When K2Al2Sb2O7 (P-3m1) is calculated with a calculation of effective masses (r2SCAN on HSE06's structure, without spin-orbit coupling), the avg. mh* is 3.39 m0, the electron density-of-states effective mass is 1.17 m0, the electron effective mass in the lightest direction is 0.61 m0, the heaviest principal electron mass is 1.18 m0, the vertical energy gap from the conduction band edge to the next band up is 1.62 eV and the hole density-of-states effective mass is 8.04 m0. When Sn2HfS6 (P-31m, #162) is calculated with r2SCAN+rVV10, the ρ is 4.84 g/cc, the formation energy ΔEcp relative to the most competing phases is 68 meV atom⁻¹ and the cohesive energy (E_coh) is 4.45 eV atom⁻¹. We ran r2SCAN+rVV10 on MnSr2LiH6 (P-3m1, #164) and found that its cell volume per atom is 11 Å³/atom. We ran r2SCAN+rVV10 on K3Ta3O12B2 (P-62m, #189) and found that its magnetic moment is 0.0 μB per atom. When RhCa2H6 (P4/mmm, #123) is calculated with r2SCAN meta-GGA, the enthalpy of formation is -0.6 eV atom⁻¹. We ran r2SCAN meta-GGA on RhFeSr2O4 (I4/mmm, #139) and found that its magnetic moment is 0.6 μB per atom. When gamma titanium aluminide is calculated with phonons alone in r2SCAN, at 300 K, the electronic mean free path ℓ at T = 300 K calculated with r²SCAN is 6.2 nm. We ran r2SCAN+rVV10 on Sn2GeCl6 (P21/c) and found that its ρ is 3.70 g/cc and its cohesive energy (E_coh) is 3.21 eV atom⁻¹. When Ti2Li2CO2 (P-3m1, #164) is calculated with r2SCAN meta-GGA, the magnetic moment is 0.0 μB per atom. When NaGeNbO5 (Cc, #9) is calculated with HSE06 hybrid DFT, the computed energy band gap is 4.8 eV. We ran Boltzmann equation in PBEsol on CuNa2As (Cmcm, #63) and found that its average lattice thermal conductivity at 300 K (PBEsol) is 1.94 W/mK. We ran r2SCAN+rVV10 on Mo2SBr2 (Cmcm, #63) and found that its electron density-of-states effective mass is 2.58 m0, its electron effective mass in the lightest direction is 0.93 m0, its heaviest principal electron mass is 34.28 m0, its vertical energy gap from the conduction band edge to the next band up is 0.15 eV, its hole density-of-states effective mass is 1.99 m0 and its hole effective mass in the lightest direction is 0.26 m0. We ran r2SCAN meta-GGA on CrW4 (I4/m, #87) and found that its cell volume per atom is 15 Å³/atom. When Pd3Rb2S4 (Fmmm, #69) is calculated with r2SCAN+rVV10 with independent particles and HSE06's gap, where absorption reaches 1 per μm (remark: by direct transitions alone, 0.15 eV above the indirect gap), the optical absorption edge taken at α = 1 μm⁻¹ is 2.30 eV. In the lab, InBO3 (R-3c) shows a band gap of 5.4 eV (powder). When calcite-type indium orthoborate (R-3c, #167) is calculated with an optimally tuned hybrid with spin-orbit coupling, the computed energy band gap is 5.9 eV. We ran r2SCAN+rVV10 on Y3Sr2Li2As3 (I4/mmm, #139) (spin-unpolarized) and found that its computed energy band gap is 0.0 eV. We ran r2SCAN, of the electrons alone, at long wavelengths on K2Te2 (P-62m) and found that its refractive index anisotropy (Δn) is 0.824 and its refractive index is 2.088. When InMgAgI6 (R3, #146) is calculated with r2SCAN+rVV10, the cell volume per atom is 35 Å³/atom. When ordered Ba0.5Sr0.5ZrO3 (Pmc21, #26) is calculated with r2SCAN, of the electrons alone, at long wavelengths, the refractive index is 2.091 and the refractive index anisotropy (Δn) is 0.012. We ran r2SCAN meta-GGA on Ti6AuIn (Fm-3m) and found that its enthalpy of formation is -0.2 eV atom⁻¹. When Th3In5 (Cmcm) is calculated with r2SCAN meta-GGA, the signed spin polarisation of the current (majority +, minority −) is 0.0 %, the smallest principal value of the plasma frequency tensor is 2.27 eV, the plasma frequency maximized over polarization directions is 2.89 eV, the resistivity scaling figure of merit ρ0 × λ is 31.0 10⁻¹⁶ Ω m², the ρλ along the best axis is 23.9 10⁻¹⁶ Ω m² and the resistivity–mean free path product along the least favorable axis is 36.6 10⁻¹⁶ Ω m². When Ni2MgSi (Fm-3m, #225) is calculated with r2SCAN meta-GGA, the enthalpy of formation is -0.4 eV atom⁻¹. When Al2VO8P (P1, #1) is calculated with DFT (PBEsol), the static dielectric constant ε0 is 5. Experiment gives WO3 (P21/c) a formation enthalpy of -843.4 kJ/mol. When WO3 (C2) is calculated with r2SCAN+U, the enthalpy of formation is -2.2 eV atom⁻¹.